Calculated properties

According to HSE06, Ni(O2)2(SO4)2 (P-1) has a calculated band gap of 0.8 eV. At the HSE06 level, NaCu2O2 (Pnma) shows a calculated band gap of 2.6 eV. In experiments on it, the optical gap is 2.25 eV (for light polarised along the Cu²⁺ chains, between 7 and 300 K, by spectroscopic ellipsometry, on a single crystal). According to HSE06, Li2CuHfO4 (I-4m2) has a calculated band gap of 2.9 eV. According to HSE06, Cs2HgSiTe4 (I-42m) has a calculated band gap of 1.6 eV. At the HSE06 level, Y3Sb5O12 (I-43m) shows a calculated band gap of 4.2 eV. According to HSE06, Pr14C14Cl9 (Pc) (remark: 4f levels left out) has a calculated band gap of 0.0 eV. According to HSE06, ScTiO (P4/nmm) has a calculated band gap of 0.0 eV. According to HSE06, Tl2UI4Br2 (C2/m) has a calculated band gap of 2.5 eV. At the HSE06 level, Cs6H2Br3Cl (C2/m) shows a calculated band gap of 4.4 eV. At the HSE06 level, Nb2MoO6 (C2/m) shows a calculated band gap of 0.7 eV. At the r2SCAN level, Ca3CrTa3N8 (R-3m) shows a calculated band gap of 0.2 eV. At the r2SCAN level, Sc4SbTe2Se (P2/m) shows a calculated band gap of 0.0 eV. At the r2SCAN level, bismuth niobate (I41/a) shows a calculated band gap of 3.2 eV. Experiment gives BiNbO4 (phase not stated) a band gap of 3.5 eV. According to HSE06, Sc2GaF9 (P-3m1) has a calculated band gap of 9.1 eV. At the HSE06 level, Ra2NiTaO6 (Fm-3m) shows a calculated band gap of 0.0 eV. At the HSE06 level, FrFe2Te3 (Cmcm) shows a calculated band gap of 1.5 eV.